Simulation summary

Cu₂SiS₃ (Imm2, no. 44) by HSE06 => theoretical band-gap energy 1.1 eV; vs measured: Cu2SiS3 (Cc): band gap = 2.56 eV (powder)
RbGeSbBr₆ (P312, no. 149) by PBEsol (remark: without LO-TO splitting) => highest phonon wavenumber at q = 0 (without LO–TO splitting) 190 cm^-1
Ag4OBrI (I4mm) by HSE06 => ρ 7.080 g/cc, nearest-neighbor distance averaged over all atoms 2.451 Å, unit cell dimension a 4.456 Å, c-axis length 15.46 Å, average Ag-site bond length (first coordination sphere) 2.297 Å
PdPtSe₄ (P2₁/c, no. 14) by r2SCAN+rVV10 => unit cell dimension a 5.735 Å, unit-cell edge length b 5.875 Å, c-axis length 8.001 Å, ρ 7.607 g/cc, nearest-neighbor distance averaged over all atoms 2.414 Å, ∠(a, c) of the conventional cell 90.81 °
Cd5S4Se (Cm), +1.5% uniaxial strain along [010] by HSE06 => distance from sulfur to the furthest atom in its first coordination sphere 2.563 Å, average transverse strain -0.529 %
PbGe4C (P3m1) by r²SCAN => wavenumber of the lowest-lying optical phonon at the Brillouin zone centre (negative if imaginary) 30.55 cm^-1
GaPtSi (F-43m, no. 216) by HSE06 => theoretical band-gap energy 0.0 eV
PtScLiSi (F-43m, no. 216), -1% biaxial strain in the (001) plane by SevenNet-l3i5 (machine-learned potential) => strain energy Es -0.126 meV per atom, direction-averaged in-plane stress σip (positive for tension) 0.179 GPa
CuLaBaS₄ (I4mm, no. 107) by HSE06 (remark: without LO-TO splitting) => highest phonon wavenumber at q = 0 (without LO–TO splitting) 289 cm^-1
TiPdGe (P-62m), +1.2% biaxial strain in the (0001) plane by PBEsol (remark: without LO-TO splitting) => highest phonon wavenumber at q = 0 (without LO–TO splitting) 262 cm^-1
ordered K₀.₂₅Rb₀.₇₅BrF (Amm2, no. 38) by SevenNet-l3i5 (machine-learned potential) => E_form -1.9 eV/atom
AlCu (Pm-3m, no. 221), +0.8% biaxial strain in the (001) plane by rSCAN (remark: doubtful: the k-mesh, or the interpolation on it, may be too coarse) => mean atomic volume 13 A^3/atom; vs measured: unstrained AlCu (C2/m): volume = 14.03 Å³/atom (diffraction)
V5Mo (P4/mmm) by r2SCAN+SOC => mean atomic volume 14 A^3/atom
Mo₉W₂Nb (Immm, no. 71), +1.5% biaxial strain in the (010) plane, other dimensions held by r²SCAN (remark: without LO-TO splitting) => highest phonon wavenumber at q = 0 (without LO–TO splitting) 257 cm^-1
CaRbH₂F (P4/mmm, no. 123), +1.6% uniaxial strain along [100] by r2SCAN+D4 => static k value 11
BiNa₂IO₆ (Fm-3m, no. 225) by PBEsol => mean atomic volume 14 A^3/atom
AlPdNb (P6₃/mmc, no. 194), on the lattice of NbPdGa by PBEsol => phonon-limited in-plane resistivity ρab at 300 K 65.56 uOhm cm, c-axis electron-phonon resistivity at 300 K 21.73 uOhm cm, electron-phonon mass enhancement parameter λ 0.761, electron mean free path at 300 K 2.691 nm
ordered Sc₀.₄Ga₀.₆N (Imm2, no. 44) by PBEsol => mean atomic volume 12 A^3/atom
IrRu3 (Imm2) by RPA@r2SCAN => ΔH_mix from the P63/mmc end members Ru and Ir -55.67 meV per atom
lithium monosilicide (P3m1, no. 156) by r2SCAN+D3(BJ) => ρ 1.749 g/cc, nearest-neighbor distance averaged over all atoms 2.465 Å, unit cell dimension a 3.780 Å, c-axis length 5.374 Å, average Li-site bond length (first coordination sphere) 2.588 Å; vs measured: LiSi (I41/a): density = 1.852 g/cm³
Al₄V₂Y (I4/mmm, no. 139) by mBEEF => theoretical band-gap energy 0.0 eV
zinc-blende gallium bismuthide (F-43m, no. 216) by PET-OMAD-S (machine-learned potential) => mean atomic volume 32 A^3/atom
Au₃La₂Si (Pmm2, no. 25) by r²SCAN => density of states within about 0.2 eV of the Fermi energy 0.604 states/eV per atom, unscreened plasma energy averaged over polarisation directions 3.463 eV, directionally averaged resistivity–mean free path product 18.96 10⁻¹⁶ Ω m²
Gd2S3-type scandium oxide by r2SCAN+D3(BJ)-ATM => E_form -3.8 eV/atom; vs measured: Sc2O3 (cubic, Ia-3): formation enthalpy = -1909 kJ/mol, or -3.957 eV/atom
selenium dioxide (Ama2, no. 40) by PBEsol (remark: doubtful) => c-axis length 4.815 Å
In₂RhPd (Fm-3m, no. 225) by r²SCAN (remark: without LO-TO splitting) => highest phonon wavenumber at q = 0 (without LO–TO splitting) 157 cm^-1
ZrMg₂O₄ (Imma, no. 74) by rigid-ion Morse (force field) => mean atomic volume 12 A^3/atom
orthorhombic perovskite bismuth indate (Pna2₁, no. 33) by AM05 => theoretical band-gap energy 3.0 eV
Zr₄C₃P (Pm-3m, no. 221) by r²SCAN => polycrystalline longitudinal sound velocity 7.960 km s⁻¹, transverse wave speed cT in a polycrystalline solid 4.837 km s⁻¹, Debye temperature from elastic constants 652.6 K
AgSr₄As (P2/m, no. 10), on the lattice of Ba4AgAs by r2SCAN+D3(BJ) (remark: without LO-TO splitting) => highest phonon wavenumber at q = 0 (without LO–TO splitting) 133 cm^-1
Au₂Ti (P4/nmm, no. 129) by PET-MAD-S 1.6 (machine-learned potential) => mean atomic volume 17 A^3/atom; vs measured: Au2Ti (I4/mmm): volume = 16.74 Å³/atom (diffraction)
Zn₄GeSe₅ (I4, no. 79) by HSE06 => E_form -0.5 eV/atom